Computed values

Q: What does DFT-r2SCAN give for orthorhombic calcium tin oxide (Cmcm, orthorhombic) (+1% [100] uniaxial strain)?
A: The atomic volume is 12 Å^3/atom.
Measurements on unstrained CaSnO3 (Pm-3m) find a volume of 10.97 Å³/atom (diffraction).

Task: estimate the DFT (LDA) result for β-gallium(III) nitride (+1.5% [111] uniaxial strain).
Answer: atomic volume 11 Å^3/atom
In the lab, unstrained GaN (P63mc) shows a volume of 11.52 Å³/atom (diffraction).

Q: What does DFT-HSE06 give for orthorhombic V$_4$WOs (Cmmm, orthorhombic)?
A: The atomic volume is 13 Å^3/atom.

Q: What does r2SCAN+D3(BJ)-ATM give for ε1-tricopper germanide (-1.5% [001] uniaxial strain)?
A: The atomic volume is 12 Å^3/atom.

Q: What does rigid-ion Morse (force field) give for antifluorite lithia (-0.5% [001] uniaxial strain)?
A: The atomic volume is 8 Å^3/atom.
Experiment gives unstrained Li2O (Fm-3m) a volume of 8.22 Å³/atom (diffraction).

Task: estimate the DFT-HSE06 result for hexagonal Ge$_5$C (P$\bar{6}$m2, hexagonal).
Answer: atomic volume 19 Å^3/atom

Task: estimate the DFT-r2SCAN result for grossite (CA2).
Answer: atomic volume 12 Å^3/atom
Measurements on it find a volume of 12.32 Å³/atom (diffraction).

Q: What does DFT (LDA) give for tetragonal CaRh$_2$GaGe (I4mm, tetragonal)?
A: The atomic volume is 17 Å^3/atom.

Q: What does PET-OMat-S (machine-learned potential) give for KRhSe2 (P-3m1)?
A: The atomic volume is 24 Å^3/atom.

Q: What does MACE-MPA-0 (machine-learned potential) give for hexagonal Ba$_2$AgCuSb$_2$ (P$\bar{6}$m2, hexagonal)?
A: The atomic volume is 31 Å^3/atom.

Task: estimate the optB86b-vdW result for tetragonal dipalladium silicide (P4/nmm, tetragonal).
Answer: atomic volume 15 Å^3/atom
Measurements on Pd2Si (P-62m) find a volume of 13.94 Å³/atom (diffraction).

Task: estimate the DFT-PBEsol result for GaAl3N4 (C2/m) (-0.5% biaxial strain in the (001) plane).
Answer: atomic volume 9 Å^3/atom